DFT results

According to GGA-PBEsol, GaInZnS4 (I-4) has a theoretical smallest direct gap of 1.661 eV.
At the HSE level, Y2MgF8 (C2/m) (under uniaxial strain of +3% in the [010] direction) shows a theoretical smallest direct gap of 9.497 eV.
According to GGA-PBEsol, InNaLi2Cl6 (R3) (ε_biax = -0.8% in the (10-10) plane) has a theoretical smallest direct gap of 3.687 eV.
According to HISS+SOC, Ag3LiI4 (I-42m) (ε_biax = +2% in the (001) plane) has a theoretical smallest direct gap of 3.168 eV.
According to GGA-PBEsol, BiK2YSeS3 (Pm) (fixed YTl2BiSeS3 cell) has a theoretical smallest direct gap of 2.178 eV.
At the r2SCAN+D4 level, Zn3Mg2Se4Te (Imm2) (P = 6 GPa) shows a theoretical smallest direct gap of 2.195 eV.
At the PBE0+SOC level, Li2GaAlSe4 (I-42m) shows a theoretical smallest direct gap of 3.270 eV.
According to PBE0, K2Cs2OAt2 (I4/mmm) has a theoretical smallest direct gap of 2.962 eV, a shear modulus (Hill average) of 4.62 GPa, a Young's modulus (Hill average) of 12.03 GPa, an elastic constant C11 of 21.29 GPa, an elastic constant C12 of 10.66 GPa and an elastic constant C13 of 3.55 GPa.
According to GGA-PBEsol, zinc-blende ZnS (F-43m) (+1% biaxial strain in the (111) plane) has a theoretical smallest direct gap of 1.974 eV. Experiment gives unstrained ZnS (F-43m) a band gap of 3.7 eV (295 K, optical transmission).
According to WC, CsBeAs (C2/m) has a theoretical smallest direct gap of 1.675 eV.
According to r²SCAN, Ga2SbP (I-42d) has a theoretical smallest direct gap of 1.231 eV.
According to HSE, Ca3AlO4F (I4/mcm) (on the lattice of Sr3AlO4F) has a theoretical smallest direct gap of 5.380 eV.
At the B3LYP level, 1T-hafnium(IV) sulfide (P-3m1) shows a theoretical smallest direct gap of 3.242 eV.
According to HISS, CoLaPoO6 (P312) (ε_biax = +4.5% in the (0001) plane) has a theoretical smallest direct gap of 3.471 eV.
According to r2SCAN+rVV10, Mg3RbCs2H9 (R-3m) has a theoretical smallest direct gap of 4.077 eV.
At the GW (G0W0@HSE06) level, MoPbSe4 (I41/a) shows a theoretical smallest direct gap of 1.035 eV.
According to HISS, AlGa3SbP3 (Pm) (fixed Ga3AlSbAs3 cell) has a theoretical smallest direct gap of 1.159 eV.
According to rev-vdW-DF2, monoclinic indium(II) selenide (C2/m) ([010], [100] shear strain component = +1.12%) has a theoretical smallest direct gap of 1.031 eV. Experiment gives unstrained InSe (layered) a smallest direct gap of 1.42 eV (optical).
According to RS-DDH, Sc2MgSiN4 (I-42m) has a theoretical smallest direct gap of 4.416 eV.
At the DD-RSH-CAM level, Sr5SSe4 (I4/mmm) (at 1 GPa) shows a theoretical smallest direct gap of 4.002 eV.
At the HSE level, tetragonal lanthanum orthovanadate (I41/amd) shows a theoretical smallest direct gap of 4.534 eV.
According to HSEsol, AgCaSeCl (R-3m) has a theoretical smallest direct gap of 2.485 eV.
At the HSE level, InAl3PAs3 (P3m1) shows a theoretical smallest direct gap of 1.865 eV.
According to HSE, hexagonal GST147 (under uniaxial strain of +0.8% in the [1-100] direction) has a theoretical smallest direct gap of 0.513 eV.